Calculated properties

Within r2SCAN, neutral Sb on the Ga site (Sb_Ga) (next to 1 P and 3 Sb) in ordered Ga0.6Al0.4P0.4Sb0.6 (R3m) (30-atom cell) is found to have an average outward displacement of the defect's nearest neighbors of 0.293 Å and a maximum host-atom displacement of 0.751 Å.

U2TlSe6 (Immm) was studied in HISS, where its magnetic moment equals 0.44 μB/atom.

Within LDA, the neutral Se vacancy (V_Se) (site 2 of 3) in ordered HfS0.5Se1.5 (P3m1) (24-atom cell) (remark: doubtful: the moment doesn't fit the electron count, so bands are partly filled on this k-mesh) is found to have a cell spin magnetic moment of 0.676 μ_B and a max. atomic spin moment ms of 0.055 μ_B.

half-Heusler VRuSb(110) surface (10.6 Å film) was studied in HISS, where its theoretical smallest valence-to-conduction band gap at the same k-point equals 1.144 eV.

Within rVV10, Zr3TiTe8 (R-3m) is found to have a formation energy from the elements of -0.77 eV per atom.

Ta substituting for V in ZrV4Mo (F-43m) (1 in 16) was studied in optB86b-vdW (remark: doubtful: it includes the strain energy of another functional's geometry), where its energy of substitution equals 0.32 eV.

Within HSE06, ordered MgSe0.8Te0.2 (I4/m) is found to have a theoretical energy gap of 2.24 eV.

Within SevenNet-l3i5 (machine-learned potential), neutral Co on the Al site (Co_Al) (site 5 of 5) in CoPtNi3Al5 (P4mm) (40-atom cell, from the pure elements) is found to have an E_form of 1.39 eV.

Within r2SCAN, the neutral C vacancy (V_C) in YFe2Ga2C (P4/mmm) (24-atom cell) is found to have a degree of spin polarisation around EF of 1.58 % and a max. atomic spin moment ms of 2.443 μ_B.

Within PBEsol, a Ti substitutional on In (Ti_In) in ordered In0.25Al0.75P0.25As0.75 (R3m) (1 in 4) is found to have a cell spin magnetic moment of 1 μ_B and a max. atomic spin moment ms of 0.678 μ_B.

Within r2SCAN+SOC, Cs2PdS2(010) surface (Immm) (11.0 Å film) is found to have a valence band maximum below the vacuum level of 3.82 eV.

Cr8Rh(101) surface (I4/mmm) (10.8 Å film) was studied in r2SCAN+rVV10, where its surface energy γ equals 3.70 J/m2.

Within PBEsol+DMFT, a Pd substitutional on Cu (Pd_Cu) (site 2 of 5) in Co3Ni2Cu5 (P3m1) (20% Pd) is found to have a maximum PM-phase persistent d-shell moment of 1.053 μ_B and a max. d-shell μ_inst of 1.687 μ_B.

Hf substituting for Cd in Ag2CdSiS4 (Pmn21) (1 in 4) was studied in DD-r2SCANH, where its theoretical largest gap near EF equals 2.363 eV and its theoretical HOMO-LUMO gap equals 0.510 eV. In the lab, undoped Ag2CdSiS4 (Pmn21) shows a band gap of 2.56 eV (powder, diffuse reflectance).

A (11-20)-oriented surface of silver chloride (AgCl) (R3m) (10.4 Å film) was studied in HSE12, where its EA equals 4.36 eV. Experimentally, AgCl (Fm-3m) has an electron affinity of 3 eV.

Within r2SCAN+SOC, CsAuSe3(001) surface (C2/c) (14.1 Å film) (remark: doubtful: it includes the strain energy of another functional's geometry) is found to have a surface energy γ of 0.12 J/m2.

double perovskite LiLa2ReO6(010) surface (8.5 Å film) was studied in r2SCAN, where its EA equals 4.17 eV.

Within HSE06+D3(BJ), the neutral Li vacancy (V_Li) in tetragonal antiperovskite Li2HOCl (40-atom cell) is found to have a theoretical largest gap near EF of 6.457 eV, a theoretical HOMO-LUMO gap of 0.102 eV and a cell spin magnetic moment of 1 μ_B.

Fe2Co3Ni2 (C2/m) was studied in MACE-MPA-0 (machine-learned potential), where its Voigt–Reuss–Hill shear modulus equals 79.52 GPa, its Hill-averaged Young's modulus equals 207.0 GPa, its isotropic Poisson ratio (VRH) equals 0.302, its longitudinal sound speed in the polycrystalline material equals 5.718 km s⁻¹, its isotropic aggregate VS equals 3.048 km s⁻¹ and its Debye characteristic temperature from elastic data equals 452.5 K.

A Te substitutional on Sb (Te_Sb) (site 1 of 2) in ordered GaP0.25As0.5Sb0.25 (P3m1) (1 in 6) was studied in PBEsol, where its energy of substitution equals 0.26 eV.

Within r2SCAN, LaNiCu2(001) surface (P-1) (12.0 Å film) is found to have a mean nearest-neighbour (NN) spacing of 2.530 Å, a film thickness t from the outermost nuclear positions of 9.917 Å and a minimum atomic pair distance r_min of 2.388 Å.

Bi substituting for Sn in HfTaSn2S8 (C2/m) (1 in 4) was studied in r2SCAN+SOC (remark: doubtful: it includes the strain energy of another functional's geometry), where its energy of substitution equals 1.81 eV.

Au2Ga2Sn (P63/mmc) was studied in r2SCAN, where its DOS within ~0.2 eV of EF equals 0.329 states/eV per atom.

A Te substitutional on As (Te_As) in ordered BaAgAs0.5Sb0.5 (P-6m2) (1 in 4) was studied in r2SCAN, where its energy of substitution equals -0.15 eV.

Within vdW-DF2, a sheet of Zr2Sn2S7Se (Pm) (1 layer) is found to have a theoretical smallest valence-to-conduction band gap at the same k-point of 0.525 eV.

Within r2SCAN, a (001)-cut slab of AuBiO2 (about 12 Å thick (on the ordered crystal's own axes), with Y for the outermost Bi) is found to have an EA of 2.45 eV.

ordered Sc2In0.5Al0.5(11-20) surface (P-6m2) (7.4 Å film) was studied in r2SCAN, where its mean nearest-neighbour (NN) spacing equals 2.939 Å, its film thickness t from the outermost nuclear positions equals 5.239 Å and its minimum atomic pair distance r_min equals 2.783 Å.

NbIr8(100) surface (I4/mmm) (8.2 Å film) was studied in MACE-MPA-0 (machine-learned potential), where its surface energy γ equals 2.81 J/m2.

MnSbSe2Br(010) surface (Pnma) (7.9 Å film) was studied in LDA (remark: not the ground state), where its max. atomic spin moment ms equals 4.618 μ_B.

BaLiBiTe3 (P21/m) was studied in HSE06, where its mean atomic volume equals 34.7 Å3/atom.

CuAlSeTe (I212121) was studied in HSE06, where its Voigt–Reuss–Hill shear modulus equals 27.46 GPa, its Hill-averaged Young's modulus equals 71.08 GPa, its isotropic Poisson ratio (VRH) equals 0.294, its longitudinal sound speed in the polycrystalline material equals 4.342 km s⁻¹, its isotropic aggregate VS equals 2.344 km s⁻¹ and its Debye characteristic temperature from elastic data equals 267.5 K.

InAl4N5 (I-4) was studied in r2SCAN, where its unit-cell parameter a equals 7.082 Å and its unit-cell edge length c equals 4.501 Å.